First-principles data

nickel disilicide (311) in Fm-3m, No. 225 (film 19.5 angstroms in thickness) was studied in MACE-MPA-0 (machine-learned potential), where its surface energy per unit area equals 1.4 J/m².

Within LDA, a (0001) film of BaPb3 (approx. thickness 14 Å, Sb instead of the outermost Pb) is found to have a work function φ of 3.7 eV.

Within GGA-PBEsol, a (11-20) film of Mg2LaZn2Sn2 (about 9 Å thick (on the ordered crystal's own axes), with In for the outermost Mg) is found to have a mean nearest-neighbour distance of 2.806 Å, a thickness between the outermost atoms of 7.950 Å and a substituent–host nearest-neighbor distance in the film of 2.703 Å.

Within r²SCAN, a neutral vacant Mg site (site 1 of 3) in Mg7Sb in P-6m2, No. 187 (Mg-rich limit, 48-atom supercell) (remark: doubtful) is found to have a formation energy E_f of 1.0 eV.

Within LDA, Ir2PdSi2 in P4/mbm, No. 127 (remark: doubtful: it includes the strain energy of another functional's geometry) is found to have an E_f of -0.6 eV per atom.

Within r²SCAN, Y2Cu2GeSn in P3m1 is found to have a unit-cell parameter a of 4.384 Å, a c-axis length of 7.270 Å, a ρ of 6.812 g cm⁻³, a mean nearest-neighbour distance of 2.697 Å and a smallest interatomic separation of 2.586 Å.

Within EAM (force field), TaPt8 in I4/mmm, No. 139 is found to have a stiffness matrix element C44 of 67.24 GPa, a ν_VRH of 0.413, a longitudinal acoustic velocity (polycrystalline average) of 3.837 km/s, a polycrystalline transverse sound velocity of 1.478 km/s and a Debye temperature (elastic) of 200.8 K.

Within PET-OMAD-S (machine-learned potential), a neutral N interstitial in Ba2GaBi5 in I4mm (32-atom cell, from the pure elements) is found to have a formation energy E_f of 1.2 eV.

Within r²SCAN, a neutral Mg-on-Ag antisite (8-fold site) in Mg2Sc3Ag3 in P-1, No. 2 (supercell size: 32 atoms, reference: pure elements) is found to have a formation energy E_f of 0.5 eV.

CoAu2Ga2 in P3m1, No. 156 was studied in GGA-PBEsol, where its cell volume per atom equals 16 Å3/atom.

Within r²SCAN, a (10-11) film of Mg2LaAs2 (about 10 Å thick, orientation given in the ordered crystal's axes, with phosphorus in place of the outermost arsenic) is found to have a work function φ of 4.3 eV.

Within PBE0-1/3, an Ag dopant on a Zn site in wolframite-type zinc molybdate (substitution level 1/4) (remark: doubtful: this method may have relaxed the cell to another structure than the given one) is found to have a computed largest spacing between adjacent energy levels near the Fermi level of 3.130 eV and a computed HOMO-LUMO energy gap ΔEHL of 3.130 eV. In the lab, undoped ZnMoO4 (wolframite, P2/c) shows a band gap of 3.22 eV.

Within r²SCAN+rVV10, an O dopant on a N site in LaRh2Si2N in I4/mmm, No. 139 (substitution level 1/5) is found to have a density of states within about 0.4 eV of the Fermi energy of 0.363 states/eV per atom.

Pb substituting for Ti in Ti2GaC MAX phase in P63/mmc (1 in 16) was studied in r²SCAN, where its unit-cell parameter a equals 3.091 Å, its c-axis length equals 13.46 Å, its mean dopant–neighbour distance over the 3 closest atoms equals 2.534 Å and its lattice volume change on a per-atom basis equals 2.313 %.

ScCuSe2 (110) in C2/m, No. 12 (film 11.1 angstroms in thickness) was studied in HSE12s, where its CBM depth below vacuum equals 3.8 eV.

An Au dopant on a Co site in Ta3Co in Pm-3n, No. 223 (substitution level 1/8) was studied in SCAN, where its density of states within about 0.4 eV of the Fermi energy equals 0.777 states/eV per atom.

Within PET-OMat-S (machine-learned potential), zinc-blende magnesium sulfide is found to have a cell volume per atom of 23 Å3/atom. Experimentally, MgS (Fm-3m) has a volume of 17.61 Å³/atom (diffraction).

A Bi dopant on a P site in Nb5B2P in Fmmm, No. 69 (substitution level 1/4) was studied in r²SCAN-L, where its density of states within about 0.4 eV of the Fermi energy equals 0.308 states/eV per atom.

Within PET-MAD-S 1.6 (machine-learned potential), BaIr2As2 in I4/mmm, No. 139 is found to have a cell volume per atom of 21 Å3/atom.

A neutral vacant Au site (site 6 of 7) in MnAu14Ge in Amm2, No. 38 (supercell size: 32 atoms) was studied in r²SCAN, where its density of states within about 0.4 eV of the Fermi energy equals 0.340 states/eV per atom, its spin polarization P close to the Fermi level equals -5.77 %, its total spin magnetic moment of the cell equals 8.47 μ_B and its largest single-site spin moment (m_max) equals 4.385 μ_B.

Within LDA, the (001) surface of Ru2CuAl3 in Pmma (12.6 Å film) (remark: doubtful: it includes the strain energy of another functional's geometry) is found to have a surface energy per unit area of 1.8 J/m².

Within GGA-PBEsol, D019 Ni3In (0001) (film 8.3 angstroms in thickness) (remark: doubtful) is found to have a magnetization M of 0.2 Bohr magnetons per atom.

Hg2Zn3S3Te2 in Cm, No. 8 was studied in HSE, where its computed Eg equals 0.0 eV.

Hf2C (11-20) in R-3m, No. 166 (film 8.1 angstroms in thickness) was studied in mBEEF (remark: doubtful: the average over energy may be far from the value at the Fermi level itself, and can even change the other way), where its density of states within about 0.2 eV of the Fermi energy equals 0.673 states/eV per atom.

Ca2LaInS4 in P2/m, No. 10 was studied in MS1 (remark: doubtful: the gap is so narrow that the bands may be inverted), where its CBM effective mass equals 0.60 m0.

A Bi dopant on a Sn site in VSnO2 in R-3m, No. 166 (substitution level 1/7) was studied in r²SCAN+rVV10 (remark: doubtful: the run may have ended in a false, metastable or unconverged electronic or spin state), where its density of states within about 0.4 eV of the Fermi energy equals 0.445 states/eV per atom, its spin polarization P close to the Fermi level equals 73.07 %, its total spin magnetic moment of the cell equals 13.73 μ_B and its largest single-site spin moment (m_max) equals 1.676 μ_B.

Within GGA-PBEsol, the (010) surface of KRuPb2O6 in P21/c (9.4 Å film) is found to have a work function φ of 5.0 eV.

Sc2ZrN3 in Immm was studied in GGA-PBEsol, where its computed Eg equals 0.0 eV.

Mg6Pd2Zn in P-3m1 was studied in r²SCAN, where its density of states within about 0.4 eV of the Fermi energy equals 0.282 states/eV per atom.

ZnIn2SnAs4 in I-42m was studied in PBE0, where its computed largest spacing between adjacent energy levels near the Fermi level equals 1.075 eV and its computed HOMO-LUMO energy gap ΔEHL equals 1.075 eV.

Fe4Pt2Pd3 (100) in C2/m, No. 12 (film 8.0 angstroms in thickness) was studied in HSE12s, where its work function φ equals 4.2 eV.

An As dopant on a Te site (next to 4 Cd) in Cd4HgZnTe6 in R3, No. 146 (substitution level 1/12) was studied in r²SCAN, where its computed largest spacing between adjacent energy levels near the Fermi level equals 0.801 eV and its computed HOMO-LUMO energy gap ΔEHL equals 0.000 eV.